First-principles data

compound; space group; case; theory; remark; result; measured
BaSb; P-6m2; -; HSE06; -; calculated E_g^dir 1.424 eV; -
F; No. 166; at a pressure of 8 GPa; HSE06+D3; doubtful: two programs disagree under rVV10; "calculated E_g^dir 5.289 eV; hole conductivity effective mass (directional harmonic mean) 2.886 m_e"; -
BaLuLiTe3; No. 11; -; LDA; -; calculated E_g^dir 0.835 eV; -
MgCd3SSe3; P3m1; -3% biaxial strain in the (0001) plane; PBEsol; -; calculated E_g^dir 0.866 eV; -
scheelite-type LuVO4; -; +1.6% [100] uniaxial strain; HSE06; -; calculated E_g^dir 4.074 eV; unstrained LuVO4 (I41/amd): band gap = 3.79 eV (normal-incidence reflectance maximum)
Al4PAsSb2; No. 8; -3% [001] uniaxial strain; mBJ; -; calculated E_g^dir 1.671 eV; -
CuSnCl3; No. 6; -; r2SCAN; -; calculated E_g^dir 2.149 eV; -
La2SnBr2; No. 166; with the lattice vectors of La2SnI2; optPBE-vdW; -; calculated E_g^dir 0.633 eV; -
C9H5N; P-1; at 1 GPa; SCC-DFTB+LJ (tight binding); -; calculated E_g^dir 3.647 eV; -
ordered InP0.5Sb0.5; No. 26; -; HSE06; -; calculated E_g^dir 0.480 eV; -
K3TeF; No. 221; -; r2SCAN; -; calculated E_g^dir 3.122 eV; -
AlGa3Te3Se; No. 8; under biaxial strain of +1% in the (001) plane, other dimensions fixed; HSE06+D3; -; "calculated E_g^dir 1.356 eV; strain energy per atom 1.729 meV atom⁻¹; average of the two in-plane principal stresses (tension taken as positive) 1.003 GPa"; -
tetragonal BaTiO3; -; -; GW (G0W0 from PBE); -; calculated E_g^dir 3.821 eV; smallest direct gap = 3.05 eV (tetragonal, single crystal, 298 K, from k^2 extrapolation, optical absorption edge)
C4H10F4SnS2; No. 14; -; r2SCAN+rVV10+SOC; -; calculated E_g^dir 4.717 eV; -
Y4Ag4Se3STe4; No. 6; -; HSE06; -; "calculated E_g^dir 2.362 eV; hole conductivity effective mass (directional harmonic mean) 0.787 m_e"; -
SrCu3InS4; No. 40; -; r2SCANh; -; "calculated E_g^dir 1.919 eV; 50th-percentile optical transition energy 6.082 eV"; -
C18H4F4N4S4; P-1; at 4.5 GPa; HLE17; -; calculated E_g^dir 1.581 eV; -
Ti4Ru6Bi2SbAs; No. 8; -; HSE06; -; calculated E_g^dir 0.857 eV; -
PbTe; No. 194; -1% [0001] uniaxial strain; HSE06; -; "calculated E_g^dir 0.435 eV; 50th-percentile optical transition energy 2.983 eV; strain energy per atom 0.570 meV atom⁻¹; stress along the uniaxial loading direction (positive for tension) -0.510 GPa"; unstrained PbTe (rocksalt, Fm-3m): smallest direct gap = 0.32 eV (300 K, direct)
Ag3AsS4; No. 31; under biaxial strain of +2% in the (100) plane, other dimensions fixed; HSE06; -; "calculated E_g^dir 1.635 eV; hole conductivity effective mass (directional harmonic mean) 0.936 m_e; strain energy per atom 6.151 meV atom⁻¹; average of the two in-plane principal stresses (tension taken as positive) 2.095 GPa"; -
C3H3N7O3; No. 2; under biaxial strain of +1.6% in the (100) plane, other dimensions fixed; HSE06+D3; -; "calculated E_g^dir 4.479 eV; hole conductivity effective mass (directional harmonic mean) 4.655 m_e; strain energy per atom -0.207 meV atom⁻¹; average of the two in-plane principal stresses (tension taken as positive) 0.388 GPa"; -
K2OsO2F4; C2/m; -; r2SCAN; -; calculated E_g^dir 1.714 eV; -
Ba2SnOS3; Immm; -; r2SCAN; -; calculated E_g^dir 1.084 eV; -
Na2HgSnSe4; No. 121; -; HSE06; -; calculated E_g^dir 2.305 eV; -